We ran r2SCAN on Fr₂PdH₆ (No. 225) (at 4 GPa) and found that its lowest optical phonon at the zone centre (negative if imaginary) is 58.61 cm⁻¹, its mean electronic relative permittivity is 3.144, its long-wavelength refractive index (mean over directions) is 1.773 and its birefringence (extraordinary less ordinary index) is 0.000.

When LiFeO₆Cl (No. 149) is calculated with MACE-MPA-0 (machine-learned potential), the lowest optical phonon at the zone centre (negative if imaginary) is 108.7 cm⁻¹.

When Bi3AsTe6 (R3m) is calculated with r2SCAN+D3(BJ), the lattice constant a is 4.304 Å, the lattice constant c is 61.84 Å, the density is 7.371 g/cm³ and the mean distance to the nearest neighbour is 3.031 Å.

We ran PBEsol on V2Fe (Fmmm) and found that its density of states within about 0.2 eV of the Fermi level is 0.931 states/eV per atom, its mean Fermi velocity is 3.664 10⁵ m/s, its spin polarisation near the Fermi level is 29.53 % and its largest spin moment on one atom is 1.331 μB.

We ran HSE06 on PdAuIn₄ (No. 123) and found that its calculated band gap is 0.00 eV.

We ran MS-B86bl on cubic Laves phase NbCr₂ ([001] axis strained uniaxially by -0.8%) and found that its volume is 13.6 Å³ per atom. When unstrained NbCr2 (Fd-3m) is measured, the volume is 14.13 Å³/atom (diffraction).

We ran LDA on Sn₂ZrF₈ (No. 12) and found that its hole mass (harmonic mean over directions) is 0.926 m_e.

We ran PBEsol on Rh2CoAl3 (P-3m1) and found that its elastic constant C33 is 369.9 GPa, its elastic constant C44 is 99.28 GPa, its Drude plasma energy (mean over directions) is 4.527 eV, its Drude plasma energy (in the basal plane) is 4.520 eV, its Drude plasma energy (along c) is 4.542 eV and its resistivity times mean free path, ρλ (mean over directions) is 17.03 10⁻¹⁶ Ω m².

We ran PET-MAD-S 1.6 (machine-learned potential) on BaB₂SiTe₆ (No. 1) and found that its lowest optical phonon at the zone centre (negative if imaginary) is 45.44 cm⁻¹.

When Pb3STe2 (P-3m1) is calculated with HSE06, the calculated band gap is 0.99 eV.

We ran LDA on SiGe (I212121) and found that its calculated smallest direct gap is 0.578 eV.

We ran PBEsol on L12 NbAl₃ and found that its electron-phonon coupling constant λ is 0.868 and its electrons' mean free path at 300 K is 3.628 nm.

We ran r2SCAN on PtPd2Cd (Cmmm) and found that its density of states within about 0.4 eV of the Fermi level is 0.767 states/eV per atom.

When Cs₂BaSn₂Te₄ (No. 12) is calculated with LDA, the electron effective mass is 0.25 electron masses.

We ran r2SCAN on CsLaTe2 (R3m) and found that its calculated smallest direct gap is 2.494 eV.

When AsSeBr (No. 156) is calculated with HLE16, the calculated band gap is 1.41 eV.